Simulation summary

Crystal  Space group  Case  experiment  Theory  Remark  Result
CeNi2SiGe  I4mm  -  -  PBE  -  formation energy from the elements -0.74 eV atom⁻¹
(11-20) HgCd2SeTe2 surface  P3m1  6.8 Å thick film  -  HSE06  -  calculated energy band gap 1.82 eV
FeNbO4  F222  Ni substituting for Fe, 1 in 6  -  PBEsol  -  cell parameter a 5.410 Å; cell parameter along the b axis 5.410 Å; c 9.850 Å; average nearest-neighbor distance at the 6-coordinate dopant site 2.017 Å; change in average atomic volume -0.859 %
ordered Ge0.25Si0.75O2  Cmmm  neutral vacant oxygen site (site 2 of 3), 24-atom cell, chemical potentials of the pure elements  -  SevenNet-0 (machine-learned potential)  -  E_f 5.60 eV
GaIn6ScO12  R3  -  -  PBEsol  -  density 6.755 g/cc; ⟨d_NN⟩ 2.077 Å; cell parameter a 5.429 Å; c 28.77 Å; mean nearest-neighbour (NN) distance of gallium for a coordination number of 6 2.042 Å; mean nearest-neighbour (NN) distance of scandium for a coordination number of 6 2.121 Å
(11-20) AlIn2AsSb2 surface  P3m1  9.0 Å thick film  -  r2SCAN  doubtful: it includes the strain energy of another functional's geometry  surface energy γ 0.41 J/m2
(0 1 0) BiF3 surface  Pnma  10.8 Å thick film  -  HSE06@PBE  -  CBM depth below vacuum 3.35 eV
(0 1 0) WTa surface  Cmmm  11.5 Å thick film  -  PBE  -  ⟨d_NN⟩ 2.761 Å; slab thickness between the outermost nuclei 9.260 Å; shortest interatomic distance 2.708 Å
Cu2ScN2Cl  P-6m2  neutral vacant nitrogen site, supercell of 24 atoms  -  PBEsol  -  mean radial shift ⟨Δr⟩ of the defect's first neighbours (negative if inward) 0.235 Å; largest displacement of a host atom 0.873 Å
rock salt ScN  Fm-3m  -  -  r2SCAN  -  Hill shear modulus 169.4 GPa; E_Hill 402.2 GPa; elastic constant C11 419.8 GPa; elastic constant C12 111.3 GPa; elastic constant C44 180.3 GPa; Poisson's ratio (Voigt–Reuss–Hill average) 0.187
Al3BN4  Cmc21  neutral copper interstitial, supercell of 32 atoms  -  r²SCAN+D3(BJ)  -  total spin moment m_s of the cell 1 μ_B; largest atomic spin magnetic moment 0.064 μ_B
ordered InAs0.2Sb0.8  R3m  tellurium atom occupying an antimony lattice site (site 3 of 4), 25% Te-doped  -  AM05  -  mean density of states in a window of roughly ±0.4 eV centred on E_F 0.243 states/eV per atom
Sr2HfZrO6  P21/c  (001) surface, 5.9 Å film  -  PBEsol  -  CBM depth below vacuum 1.84 eV
BiLi3  P63/mmc  neutral vacant lithium site (11-fold site), supercell of 24 atoms  undoped BiLi3 (Fm-3m): band gap = 0.7 eV (thermal gap)  PBEsol  doubtful  calculated max. energy gap near E_F 0.512 eV
ordered Hf0.5Ti0.5Si2  Amm2  neutral vacant silicon site (site 2 of 4), 30-atom cell, chemical potentials of the pure elements  -  PBEsol  -  E_f 1.03 eV
orthorhombic tridymite (SiO2)  C2221  -  volume = 15.08 Å³/atom (diffraction)  PBE  -  V/N 15.7 Å3/atom